Relaxed structures from a DFT study of Ba on Y's site in Y3Al5O12 (Ia-3d)

They can include metastable forms and reference structures, such as a clean host or a free molecule. Learned potentials proposed many of the starting structures, and made any amorphous part.

A periodic cell (Al20BaO48Y11, net moment 1 μB), relaxed in HSE06 with forces of up to 0.20 eV/Å left:
80
Lattice="6.0052 6.0052 -6.0052 6.0052 6.0052 6.0052 6.0052 -6.0052 -6.0052" pbc="T T T"
O 11.484 0.674 -10.321
Al 10.415 0.051 -9.114
O 13.232 2.575 -8.655
O 9.335 1.225 -8.414
Al 12.004 3.045 -7.505
O 8.399 3.355 -7.228
O 7.81 -0.365 -6.61
O 6.607 -4.203 -6.385
O 11.437 1.79 -6.383
O 12.615 4.227 -6.352
Al 9.024 -1.498 -6.022
Al 6.019 -0.002 -6.005
Y 9.005 1.504 -6.011
Al 9.014 4.502 -6.039
Y 15.003 4.499 -6.021
Al 12.016 5.996 -5.994
O 6.617 1.781 -5.662
O 7.791 5.653 -5.55
O 10.245 -0.359 -5.438
O 13.811 6.372 -5.395
O 8.432 -2.631 -4.815
O 14.41 2.651 -4.779
O 9.617 3.377 -4.809
Y 6.004 -2.99 -4.506
Al 6.004 2.967 -4.512
Y 12.015 3.011 -4.496
O 6.38 -0.599 -4.214
O 12.36 0.624 -4.16
O 11.665 5.393 -4.216
O 8.672 1.184 -3.635
O 15.343 4.791 -3.627
O 9.489 7.258 -3.642
O 4.787 2.382 -3.371
O 7.232 3.444 -3.36
O 13.206 8.415 -3.376
Al 9.017 -2.963 -3.009
Y 4.509 -0.014 -3.013
Al 7.521 -0.004 -3.013
Y 10.51 0.011 -2.969
Al 9.037 2.977 -3.001
Ba 7.48 6.023 -2.971
Al 10.542 5.983 -2.992
Y 13.491 6.008 -2.998
O 4.768 -2.392 -2.633
O 10.815 2.366 -2.642
O 13.222 3.613 -2.631
O 8.667 -1.189 -2.387
O 2.645 1.218 -2.391
O 9.528 4.708 -2.343
O 6.385 0.589 -1.792
O 5.46 5.36 -1.768
O 11.664 6.609 -1.786
Y 6.05 2.893 -1.503
Al 12.004 3.012 -1.504
Y 12.007 9.01 -1.509
O 8.416 2.616 -1.21
O 3.642 3.392 -1.237
O 9.604 8.624 -1.207
O 4.232 -0.367 -0.614
O 10.206 0.357 -0.638
O 7.786 6.357 -0.419
O 11.43 4.217 -0.348
Al 11.998 0.008 -0.031
Y 2.998 1.506 -0.023
Al 9.02 1.497 0.009
Y 9.031 4.493 -0.001
Al 9.022 7.51 0.042
Al 6.032 6.029 0.118
O 6.581 4.207 0.336
O 5.41 1.772 0.365
O 11.408 10.21 0.38
O 10.243 6.37 0.61
O 9.589 2.658 1.212
Al 5.99 3.004 1.492
O 8.632 4.808 2.405
O 4.793 3.629 2.631
Al 8.987 3.018 2.994
Al 7.507 6.011 3.03
Al 9.01 9.011 2.997
O 6.355 5.382 4.206

A periodic cell (Al20BaO48Y11, charge +1), relaxed in HSE06 with forces of up to 0.15 eV/Å left:
80
Lattice="6.0052 6.0052 -6.0052 6.0052 6.0052 6.0052 6.0052 -6.0052 -6.0052" pbc="T T T"
O 11.531 0.655 -10.261
Al 10.443 -0.002 -9.009
Al 9.002 3.001 -9.002
O 13.235 2.557 -8.66
O 9.355 1.213 -8.396
Al 12.001 3.037 -7.507
O 8.404 3.35 -7.231
O 7.805 -0.371 -6.609
O 6.589 -4.202 -6.375
O 11.42 1.792 -6.388
O 12.618 4.225 -6.361
Al 9.02 -1.504 -6.015
Al 6.015 0.006 -6.005
Y 9.005 1.501 -6.011
Al 9.017 4.5 -6.045
Y 15.01 4.503 -6.006
Al 12.02 5.997 -6.012
Al 12.015 0.01 -5.94
O 6.613 1.779 -5.656
O 7.785 5.653 -5.568
O 10.229 -0.367 -5.405
O 13.81 6.375 -5.407
O 8.426 -2.648 -4.808
O 14.41 2.653 -4.786
O 9.597 3.382 -4.797
Y 6.018 -2.937 -4.513
Al 5.996 2.966 -4.51
Y 12.021 3.001 -4.514
O 6.379 -0.61 -4.214
O 12.351 0.624 -4.184
O 11.677 5.388 -4.222
O 9.507 7.255 -3.658
O 8.664 1.178 -3.63
O 15.36 4.79 -3.621
O 4.778 2.386 -3.37
O 7.23 3.446 -3.357
O 13.216 8.402 -3.372
Al 8.999 -2.925 -2.989
Y 4.507 -0.001 -3.006
Al 7.51 0 -3.005
Y 10.508 -0.001 -3.007
Al 9 2.925 -3.021
Al 15.007 3.002 -3.014
Ba 7.508 6.005 -3.005
Al 10.602 6.003 -3.005
Y 13.523 6.004 -3.005
O 4.778 -2.388 -2.641
O 10.789 2.414 -2.644
O 13.216 3.607 -2.639
O 8.664 -1.179 -2.382
O 2.629 1.207 -2.402
O 9.505 4.754 -2.353
O 6.379 0.609 -1.796
O 5.527 5.348 -1.755
O 11.677 6.621 -1.789
Y 6.017 2.938 -1.498
Al 12.003 3.015 -1.506
Y 12.022 9.007 -1.497
O 8.426 2.646 -1.203
O 3.614 3.377 -1.234
O 9.597 8.627 -1.214
O 4.232 -0.366 -0.619
O 10.23 0.366 -0.605
O 11.394 4.235 -0.382
O 7.785 6.356 -0.444
Y 2.982 1.501 -0.085
Al 9.02 1.502 0.004
Al 9.017 7.509 0.034
Y 8.987 4.503 0.078
O 5.388 1.769 0.377
O 6.589 4.2 0.365
O 11.42 10.217 0.377
O 10.238 6.371 0.614
O 9.62 2.626 1.229
Al 5.998 2.989 1.5
O 8.636 4.796 2.395
O 4.783 3.589 2.638
Al 7.5 6.004 2.999
O 6.345 5.379 4.177
Al 6.01 5.994 5.932

A periodic cell (Al20BaO48Y11, charge +3, net moment 2 μB), relaxed in HSE06 with forces of up to 0.12 eV/Å left:
80
Lattice="6.0052 6.0052 -6.0052 6.0052 6.0052 6.0052 6.0052 -6.0052 -6.0052" pbc="T T T"
O 11.538 0.626 -10.304
Al 10.416 0.026 -9.129
Al 9.035 -2.965 -9.022
O 13.207 2.618 -8.679
O 9.359 1.211 -8.421
Al 11.974 3.042 -7.506
O 8.439 3.322 -7.211
O 7.798 -0.367 -6.616
O 11.477 1.735 -6.421
O 12.566 4.222 -6.351
O 6.673 -4.288 -6.318
Y 14.93 4.509 -6.067
Al 9.021 -1.472 -6.003
Y 9.015 1.456 -6.045
Al 9.146 4.339 -5.988
Al 12.005 5.99 -5.983
O 6.582 1.797 -5.685
O 10.237 -0.352 -5.385
O 13.771 6.411 -5.445
O 7.715 4.907 -5.01
O 8.421 -2.617 -4.824
O 14.455 2.662 -4.777
O 9.795 3.249 -4.782
Al 5.892 3.018 -4.656
Y 5.989 -2.961 -4.504
Y 12.1 2.963 -4.493
O 6.368 -0.61 -4.233
O 11.686 5.397 -4.223
O 12.361 0.615 -4.112
O 7.381 3.89 -4
O 9.453 7.258 -3.728
O 8.604 1.237 -3.601
O 15.332 4.796 -3.648
O 13.206 8.408 -3.372
O 4.907 2.474 -3.342
Al 10.6 6.113 -3.079
Al 9.005 -2.925 -3.024
Y 4.502 -0.025 -3.02
Al 7.485 -0.007 -3.011
Y 10.505 -0.014 -2.974
Al 9.194 2.881 -3.042
Y 13.511 6 -2.995
Al 14.991 9 -3.001
Ba 7.49 6.18 -2.786
O 4.751 -2.38 -2.642
O 10.863 2.362 -2.59
O 13.263 3.585 -2.604
O 8.649 -1.177 -2.404
O 2.701 1.25 -2.392
O 9.596 4.737 -2.366
O 6.333 0.58 -1.782
O 5.451 5.275 -1.78
O 11.655 6.632 -1.8
Al 12.082 2.961 -1.472
Y 12.02 9.01 -1.533
Y 6.015 2.877 -1.436
O 8.351 2.727 -1.335
O 9.552 8.584 -1.259
O 3.678 3.421 -1.217
O 10.132 0.425 -0.687
O 4.113 -0.341 -0.52
O 11.384 4.206 -0.415
O 7.785 6.351 -0.338
Y 3.04 1.59 -0.05
Al 8.937 1.553 -0.06
Al 11.782 0.024 -0.031
Al 12.013 6.016 -0.013
Al 9.041 7.517 0.049
Y 8.974 4.521 0.139
Al 6.021 6.019 0.177
O 11.239 10.238 0.281
O 5.388 1.795 0.367
O 6.581 4.202 0.354
O 10.246 6.366 0.63
O 9.561 2.645 1.183
Al 5.992 3.015 1.515
O 8.614 4.803 2.432
O 4.796 3.649 2.646
Al 7.526 6.036 3.081
O 6.413 5.43 4.316

A periodic cell (Al20BaO48Y11, charge +2, net moment 1 μB), relaxed in HSE06 with forces of up to 0.16 eV/Å left:
80
Lattice="6.0052 6.0052 -6.0052 6.0052 6.0052 6.0052 6.0052 -6.0052 -6.0052" pbc="T T T"
O 11.498 0.625 -10.318
Al 10.448 0.008 -9.073
Al 9.029 -2.967 -9.017
O 13.221 2.661 -8.668
O 9.362 1.216 -8.418
Al 11.978 3.054 -7.504
O 8.434 3.317 -7.217
O 7.816 -0.364 -6.61
O 11.472 1.752 -6.419
O 6.685 -4.309 -6.321
O 12.565 4.234 -6.346
Y 14.927 4.518 -6.058
Al 9.023 -1.486 -5.998
Al 6.027 -0.011 -6.008
Y 9.016 1.461 -6.03
Al 9.134 4.343 -5.996
Al 11.99 5.999 -5.972
O 6.58 1.794 -5.694
O 10.23 -0.356 -5.381
O 13.763 6.406 -5.422
O 7.674 4.944 -5.079
O 8.437 -2.641 -4.814
O 14.46 2.664 -4.777
O 9.799 3.264 -4.794
Al 5.881 3.015 -4.667
Y 5.98 -2.988 -4.492
Y 12.097 2.953 -4.493
O 6.389 -0.583 -4.21
O 11.683 5.388 -4.22
O 12.361 0.606 -4.14
O 7.341 3.93 -4.065
O 9.487 7.233 -3.694
O 8.611 1.295 -3.587
O 15.342 4.79 -3.623
O 13.204 8.405 -3.37
O 4.904 2.478 -3.346
Al 8.995 -2.881 -3.004
Y 4.504 -0.03 -3.035
Al 7.492 0.05 -2.994
Y 10.509 0.022 -2.982
Al 9.238 2.977 -2.994
Al 10.572 5.943 -2.997
Y 13.513 6.01 -2.999
Ba 7.505 6.207 -2.812
O 4.751 -2.374 -2.638
O 10.893 2.325 -2.585
O 13.261 3.588 -2.605
O 8.657 -1.135 -2.399
O 2.69 1.236 -2.407
O 9.52 4.699 -2.38
O 6.318 0.598 -1.769
O 5.528 5.315 -1.778
O 11.658 6.597 -1.79
Al 12.088 2.962 -1.459
Y 12.004 8.987 -1.545
Y 5.998 2.922 -1.43
O 8.329 2.69 -1.309
O 9.547 8.597 -1.253
O 3.646 3.383 -1.208
O 10.126 0.421 -0.68
O 4.105 -0.34 -0.526
O 11.464 4.177 -0.341
O 7.799 6.347 -0.345
Y 3.01 1.573 -0.083
Al 11.781 0.011 -0.029
Al 8.93 1.546 -0.043
Y 9.035 4.517 0.013
Al 9.041 7.511 0.049
Al 6.019 6.006 0.119
O 11.22 10.222 0.259
O 5.362 1.798 0.378
O 6.579 4.196 0.359
O 10.263 6.373 0.626
O 9.555 2.663 1.173
Al 5.992 3.012 1.514
O 8.626 4.801 2.416
O 4.784 3.629 2.644
Al 8.987 3.003 2.99
Al 7.522 6.016 3.049
O 6.402 5.424 4.295

A periodic cell (Al20BaO48Y11, net moment 1 μB), relaxed in DD-RSH-CAM with forces of up to 0.14 eV/Å left:
80
Lattice="6.0052 6.0052 -6.0052 6.0052 6.0052 6.0052 6.0052 -6.0052 -6.0052" pbc="T T T"
O 11.409 0.626 -10.245
Al 10.378 -0.073 -8.86
O 13.232 2.576 -8.662
O 9.324 1.211 -8.395
Al 12.008 3.036 -7.506
O 8.418 3.353 -7.238
O 7.81 -0.368 -6.608
O 11.421 1.799 -6.392
O 12.608 4.221 -6.357
O 6.558 -4.209 -6.334
Al 9.019 4.501 -6.056
Al 9.019 -1.499 -6.017
Y 8.991 1.505 -5.992
Y 15.007 4.494 -6.012
O 6.597 1.778 -5.666
O 7.78 5.653 -5.607
O 10.203 -0.356 -5.385
O 13.819 6.364 -5.421
O 8.427 -2.62 -4.804
O 14.418 2.648 -4.79
O 9.589 3.383 -4.811
Y 6.059 -2.861 -4.503
Al 6.002 2.959 -4.511
Y 12.005 2.999 -4.507
O 6.386 -0.575 -4.215
O 12.357 0.606 -4.216
O 11.665 5.414 -4.224
O 9.538 7.297 -3.656
O 8.668 1.191 -3.61
O 15.325 4.775 -3.578
O 4.772 2.407 -3.374
O 7.225 3.417 -3.36
O 13.216 8.411 -3.38
Y 10.505 -0.014 -3.054
Y 4.503 0.011 -3.002
Al 7.524 0.007 -2.997
Al 9.027 2.974 -2.993
Al 14.984 2.981 -2.999
Ba 7.487 5.992 -3.033
Al 10.537 6.008 -3.012
Y 13.477 6.007 -3.018
O 4.789 -2.396 -2.644
O 10.805 2.366 -2.642
O 13.196 3.573 -2.636
O 8.673 -1.184 -2.39
O 2.626 1.194 -2.428
O 9.51 4.734 -2.371
O 6.376 0.583 -1.801
O 11.667 6.604 -1.799
O 5.472 5.337 -1.69
Y 6.009 2.982 -1.503
Al 11.989 2.993 -1.498
Y 12.01 8.988 -1.519
O 8.441 2.625 -1.194
O 3.566 3.341 -1.212
O 9.603 8.632 -1.201
O 4.234 -0.364 -0.602
O 10.246 0.351 -0.544
O 11.445 4.23 -0.364
O 7.795 6.352 -0.445
Al 6.018 -0.002 -0.006
Y 3.034 1.506 0.006
Al 9.023 1.496 0.011
Y 9.018 4.503 -0.002
Al 5.998 5.993 0.03
Al 12.018 6.016 -0.021
Al 9.015 7.503 0.029
O 5.438 1.786 0.339
O 6.592 4.197 0.366
O 11.462 10.218 0.367
O 10.243 6.371 0.594
O 9.63 2.618 1.224
Al 5.998 2.992 1.494
O 8.653 4.79 2.396
O 4.81 3.623 2.635
Al 3.033 3.023 2.995
Al 9.007 3.003 2.995
Al 7.508 5.998 2.958
O 6.352 5.395 4.14
Al 6.041 5.973 5.844

A periodic cell (Al20BaO48Y11, charge -1), relaxed in DD-RSH-CAM:
80
Lattice="6.0052 6.0052 -6.0052 6.0052 6.0052 6.0052 6.0052 -6.0052 -6.0052" pbc="T T T"
O 11.456 0.646 -10.307
Al 10.465 -0.001 -9.011
O 13.232 2.588 -8.656
O 9.339 1.219 -8.424
Al 12.007 3.044 -7.508
O 8.414 3.349 -7.231
O 7.817 -0.368 -6.599
O 6.583 -4.201 -6.375
O 11.425 1.806 -6.386
O 12.608 4.224 -6.355
Al 9.025 -1.504 -6.016
Al 6.023 -0.007 -6.007
Al 11.988 -0.015 -5.983
Y 9.009 1.498 -6.005
Al 9.014 4.501 -6.05
Y 15.015 4.506 -6.012
O 6.602 1.779 -5.661
O 7.789 5.649 -5.593
O 10.204 -0.359 -5.378
O 13.822 6.373 -5.418
O 8.433 -2.636 -4.811
O 14.419 2.655 -4.786
O 9.597 3.38 -4.812
Y 5.994 -3.007 -4.504
Al 6.002 2.96 -4.509
Y 12.012 2.998 -4.504
O 6.378 -0.578 -4.21
O 12.353 0.601 -4.198
O 11.682 5.418 -4.226
O 9.566 7.301 -3.653
O 8.668 1.192 -3.608
O 15.344 4.784 -3.592
O 4.774 2.404 -3.373
O 7.227 3.416 -3.361
O 13.204 8.416 -3.373
Y 4.504 0 -3.005
Al 7.522 -0.001 -3.006
Y 10.51 -0.001 -3.005
Al 9.034 2.977 -2.991
Al 14.998 3 -3
Ba 7.512 6.003 -3.005
Al 10.556 6.004 -3.006
Y 13.513 6.004 -3.005
O 4.774 -2.405 -2.638
O 10.817 2.371 -2.647
O 13.204 3.592 -2.638
O 8.668 -1.194 -2.403
O 2.632 1.204 -2.427
O 9.567 4.707 -2.358
O 6.378 0.577 -1.801
O 11.682 6.59 -1.786
O 5.45 5.358 -1.709
Y 5.995 3.006 -1.509
Al 11.996 3.009 -1.503
Y 12.012 9.01 -1.506
O 8.434 2.634 -1.201
O 3.568 3.337 -1.213
O 9.597 8.629 -1.199
O 4.237 -0.369 -0.601
O 10.205 0.358 -0.633
O 7.789 6.36 -0.418
O 11.447 4.212 -0.338
Al 6.023 0.005 -0.004
Al 11.988 0.013 -0.028
Y 3.016 1.495 0.001
Al 9.025 1.502 0.004
Y 9.02 4.508 -0.008
Al 9.014 7.508 0.039
O 5.442 1.792 0.332
O 6.583 4.199 0.364
O 11.425 10.203 0.375
O 10.242 6.372 0.595
O 9.573 2.667 1.207
Al 5.991 2.994 1.497
O 8.637 4.799 2.421
O 4.812 3.632 2.641
Al 3.028 3.026 2.985
Al 8.993 3.003 2.994
Al 7.493 6.004 3
O 6.347 5.402 4.192

A periodic cell (Al20BaO48Y11, net moment 1 μB), relaxed in DD-RSH-CAM:
80
Lattice="6.0052 6.0052 -6.0052 6.0052 6.0052 6.0052 6.0052 -6.0052 -6.0052" pbc="T T T"
O 11.483 0.665 -10.323
Al 10.381 0.067 -9.161
O 13.232 2.586 -8.658
O 9.324 1.227 -8.438
Al 12.009 3.043 -7.506
O 8.416 3.354 -7.226
O 7.815 -0.362 -6.595
O 6.593 -4.199 -6.378
O 11.461 1.788 -6.38
O 12.603 4.225 -6.351
Al 9.024 -1.5 -6.022
Al 6.019 -0.001 -6.004
Y 8.999 1.509 -6.003
Al 9.015 4.505 -6.04
Y 14.999 4.496 -6.024
Al 12.019 5.995 -5.993
O 6.602 1.782 -5.661
O 7.795 5.656 -5.565
O 10.245 -0.354 -5.464
O 13.816 6.37 -5.41
O 8.443 -2.628 -4.816
O 14.423 2.648 -4.779
O 9.605 3.376 -4.811
Y 6.009 -2.984 -4.508
Al 6.005 2.965 -4.509
Y 12.011 3.018 -4.493
O 6.376 -0.585 -4.209
O 11.67 5.405 -4.214
O 12.358 0.609 -4.145
O 8.677 1.182 -3.62
O 15.33 4.789 -3.623
O 9.512 7.273 -3.641
O 4.789 2.394 -3.368
O 7.23 3.429 -3.356
O 13.198 8.435 -3.373
Al 9.03 -2.977 -3.017
Y 4.502 -0.013 -3.007
Al 7.527 -0.009 -3.016
Y 10.507 0.009 -2.959
Al 3.001 2.999 -3.002
Al 9.039 2.98 -3.001
Ba 7.493 6.016 -2.98
Al 10.54 6.001 -3.001
Y 13.482 6.003 -2.994
O 4.773 -2.41 -2.636
O 10.815 2.38 -2.641
O 13.215 3.598 -2.631
O 8.668 -1.194 -2.401
O 2.646 1.212 -2.399
O 9.537 4.714 -2.358
O 6.387 0.574 -1.799
O 5.408 5.364 -1.784
O 11.669 6.594 -1.786
Y 6.06 2.863 -1.511
Al 12.004 3.01 -1.5
Y 12.007 9.013 -1.503
O 8.428 2.618 -1.207
O 3.626 3.385 -1.231
O 9.591 8.622 -1.2
O 4.237 -0.368 -0.598
O 10.204 0.353 -0.627
O 7.78 6.354 -0.403
O 11.444 4.216 -0.345
Al 12.003 0.01 -0.034
Y 3.012 1.5 -0.002
Al 9.019 1.496 0.006
Y 9.04 4.498 -0.012
Al 9.02 7.506 0.045
Al 6.04 6.035 0.157
O 6.558 4.208 0.324
O 5.439 1.775 0.356
O 11.424 10.21 0.385
O 10.24 6.366 0.597
O 9.573 2.662 1.206
Al 5.987 3.009 1.492
O 8.633 4.808 2.422
O 4.802 3.635 2.636
Al 8.982 3.021 2.993
Al 7.509 6.009 3.041
O 6.353 5.399 4.212

A periodic cell (Al20BaO48Y11, charge +1), relaxed in DD-RSH-CAM with forces of up to 0.12 eV/Å left:
80
Lattice="6.0052 6.0052 -6.0052 6.0052 6.0052 6.0052 6.0052 -6.0052 -6.0052" pbc="T T T"
O 11.524 0.654 -10.298
Al 10.395 0.061 -9.156
O 13.223 2.561 -8.664
O 9.335 1.213 -8.424
Al 12.005 3.034 -7.509
O 8.419 3.35 -7.226
O 7.803 -0.37 -6.597
O 6.582 -4.193 -6.385
O 11.453 1.786 -6.376
O 12.603 4.22 -6.357
Al 9.021 -1.501 -6.022
Al 6.004 0.002 -6.004
Y 9.004 1.496 -6.026
Al 9.016 4.502 -6.041
Y 15.003 4.493 -6.024
Al 12.033 5.993 -6.008
Al 12.038 0.039 -5.851
O 6.601 1.776 -5.652
O 7.798 5.657 -5.567
O 10.247 -0.36 -5.464
O 13.823 6.371 -5.427
O 8.435 -2.627 -4.818
O 14.421 2.646 -4.782
O 9.568 3.37 -4.793
Y 6.009 -2.979 -4.513
Al 6.001 2.962 -4.507
Y 12.018 3.02 -4.503
O 6.361 -0.609 -4.219
O 11.687 5.417 -4.22
O 12.354 0.62 -4.14
O 9.498 7.29 -3.66
O 8.668 1.134 -3.626
O 15.342 4.79 -3.627
O 4.793 2.394 -3.36
O 13.203 8.426 -3.372
O 7.241 3.42 -3.349
Al 10.628 6.149 -3.067
Al 9.014 -2.968 -3.014
Y 4.506 -0.009 -2.998
Al 7.51 -0.047 -3.019
Y 10.511 -0.037 -2.968
Al 8.983 2.846 -3.045
Ba 7.508 6 -2.999
Y 13.512 5.985 -2.986
Al 14.993 9.007 -2.994
O 4.77 -2.411 -2.637
O 10.774 2.459 -2.646
O 13.218 3.591 -2.636
O 8.662 -1.21 -2.397
O 2.65 1.212 -2.397
O 9.6 4.765 -2.36
O 6.392 0.574 -1.805
O 5.416 5.357 -1.768
O 11.684 6.625 -1.791
Y 6.044 2.863 -1.499
Al 12.001 3.017 -1.505
Y 12.023 9.022 -1.495
O 8.447 2.656 -1.213
O 3.63 3.39 -1.234
O 9.591 8.616 -1.208
O 4.241 -0.369 -0.595
O 10.215 0.357 -0.632
O 11.386 4.233 -0.39
O 7.775 6.348 -0.421
Al 12.008 0.007 -0.039
Y 3.002 1.507 -0.027
Al 9.026 1.499 -0.009
Al 9.015 7.506 0.037
Y 8.972 4.498 0.136
O 6.569 4.211 0.343
O 5.442 1.773 0.363
O 11.43 10.212 0.388
O 10.223 6.359 0.604
O 9.573 2.635 1.225
Al 5.99 3.008 1.5
O 8.624 4.804 2.425
O 4.801 3.631 2.642
Al 7.506 6.018 3.046
Al 9.012 9.003 2.997
O 6.354 5.395 4.209

A periodic cell (Al20BaO48Y11, charge +3, net moment 2 μB), relaxed in DD-RSH-CAM with forces of up to 0.18 eV/Å left:
80
Lattice="6.0052 6.0052 -6.0052 6.0052 6.0052 6.0052 6.0052 -6.0052 -6.0052" pbc="T T T"
O 11.519 0.61 -10.317
Al 10.386 0.036 -9.165
Al 9.031 -2.97 -9.016
O 13.207 2.634 -8.678
O 9.346 1.209 -8.438
Al 11.98 3.043 -7.508
O 8.459 3.315 -7.205
O 7.802 -0.363 -6.6
O 11.502 1.736 -6.419
O 6.661 -4.287 -6.319
O 12.553 4.223 -6.35
Y 14.927 4.505 -6.072
Al 9.021 -1.476 -6.004
Y 9.015 1.45 -6.05
Al 9.152 4.325 -5.976
Al 12.011 5.991 -5.982
O 6.558 1.798 -5.69
O 13.775 6.409 -5.467
O 10.243 -0.351 -5.411
O 7.73 4.878 -5
O 8.433 -2.607 -4.82
O 14.463 2.658 -4.776
O 9.788 3.225 -4.78
Al 5.892 3.026 -4.661
Y 5.997 -2.953 -4.506
Y 12.098 2.966 -4.492
O 6.366 -0.59 -4.222
O 11.698 5.423 -4.227
O 12.366 0.606 -4.101
O 7.38 3.883 -4.013
O 9.465 7.285 -3.722
O 8.612 1.22 -3.588
O 15.317 4.791 -3.638
O 13.198 8.426 -3.368
O 4.915 2.5 -3.342
Al 10.619 6.161 -3.108
Al 9.007 -2.926 -3.024
Y 4.503 -0.026 -3.019
Al 7.487 -0.013 -3.006
Y 10.508 -0.028 -2.974
Al 9.202 2.846 -3.048
Y 13.506 5.988 -2.981
Al 14.989 8.997 -2.995
Ba 7.487 6.193 -2.792
O 4.753 -2.395 -2.642
O 10.866 2.381 -2.587
O 13.26 3.569 -2.605
O 8.654 -1.176 -2.41
O 2.706 1.242 -2.4
O 9.615 4.74 -2.429
O 6.333 0.571 -1.784
O 5.41 5.286 -1.794
O 11.654 6.615 -1.804
Al 12.081 2.969 -1.463
Y 12.015 9.009 -1.533
Y 6.009 2.861 -1.431
O 8.367 2.735 -1.338
O 3.663 3.41 -1.209
O 9.539 8.588 -1.248
O 10.127 0.425 -0.686
O 4.108 -0.347 -0.494
O 11.414 4.198 -0.391
O 7.786 6.343 -0.332
Al 8.937 1.552 -0.066
Al 11.768 0.033 -0.043
Y 3.047 1.598 -0.037
Al 12.006 6.007 -0.009
Al 9.037 7.513 0.051
Y 8.977 4.522 0.161
Al 6.031 6.032 0.2
O 11.247 10.242 0.275
O 5.409 1.801 0.365
O 6.567 4.208 0.351
O 10.238 6.361 0.625
O 9.532 2.64 1.183
Al 5.989 3.024 1.515
O 8.614 4.803 2.447
O 4.8 3.648 2.651
Al 7.529 6.037 3.09
O 6.409 5.443 4.314

A periodic cell (Al20BaO48Y11, charge +2, net moment 1 μB), relaxed in DD-RSH-CAM with forces of up to 0.17 eV/Å left:
80
Lattice="6.0052 6.0052 -6.0052 6.0052 6.0052 6.0052 6.0052 -6.0052 -6.0052" pbc="T T T"
O 11.488 0.611 -10.334
Al 10.376 0.04 -9.165
Al 9.029 -2.969 -9.008
O 13.221 2.651 -8.67
O 9.336 1.219 -8.451
Al 11.989 3.045 -7.506
O 8.461 3.316 -7.207
O 7.816 -0.354 -6.599
O 11.51 1.737 -6.418
O 6.68 -4.301 -6.31
O 12.557 4.222 -6.344
Y 14.923 4.505 -6.076
Al 9.029 -1.469 -6.002
Al 6.019 -0.001 -6.016
Y 9.008 1.466 -6.025
Al 9.139 4.336 -5.975
Al 11.997 5.985 -5.963
O 6.556 1.8 -5.701
O 10.243 -0.339 -5.403
O 13.77 6.4 -5.441
O 7.685 4.92 -5.067
O 8.444 -2.607 -4.819
O 14.467 2.657 -4.774
O 9.799 3.244 -4.788
Al 5.876 3.031 -4.682
Y 6.003 -2.965 -4.496
Y 12.094 2.971 -4.481
O 6.387 -0.563 -4.214
O 11.677 5.402 -4.216
O 12.371 0.605 -4.106
O 7.328 3.927 -4.086
O 9.48 7.263 -3.701
O 8.62 1.283 -3.564
O 15.308 4.791 -3.632
O 13.196 8.432 -3.376
O 4.916 2.501 -3.35
Al 9.017 -2.937 -3.027
Y 4.505 -0.039 -3.032
Al 7.503 0.028 -2.998
Y 10.504 0.012 -2.967
Al 9.263 2.974 -2.986
Al 10.531 6.001 -3.034
Y 13.471 6.005 -2.991
Ba 7.478 6.172 -2.794
O 4.762 -2.397 -2.641
O 10.901 2.336 -2.575
O 13.264 3.569 -2.597
O 8.661 -1.161 -2.416
O 2.71 1.24 -2.406
O 9.526 4.704 -2.405
O 6.329 0.57 -1.774
O 5.401 5.287 -1.801
O 11.642 6.587 -1.8
Y 11.99 8.984 -1.555
Al 12.095 2.961 -1.451
Y 6.026 2.855 -1.435
O 8.351 2.686 -1.305
O 3.667 3.407 -1.202
O 9.54 8.589 -1.244
O 10.124 0.419 -0.671
O 4.111 -0.349 -0.496
O 11.477 4.182 -0.343
O 7.796 6.338 -0.323
Al 11.778 0.021 -0.046
Al 8.935 1.542 -0.04
Y 3.067 1.588 -0.008
Y 9.054 4.51 0.004
Al 9.037 7.508 0.054
Al 6.044 6.026 0.204
O 11.221 10.231 0.246
O 6.549 4.207 0.335
O 5.414 1.798 0.357
O 10.255 6.367 0.614
O 9.541 2.664 1.172
Al 5.985 3.024 1.507
O 8.625 4.806 2.442
O 4.797 3.655 2.64
Al 8.98 3.012 2.993
Al 7.534 6.027 3.08
O 6.402 5.443 4.302
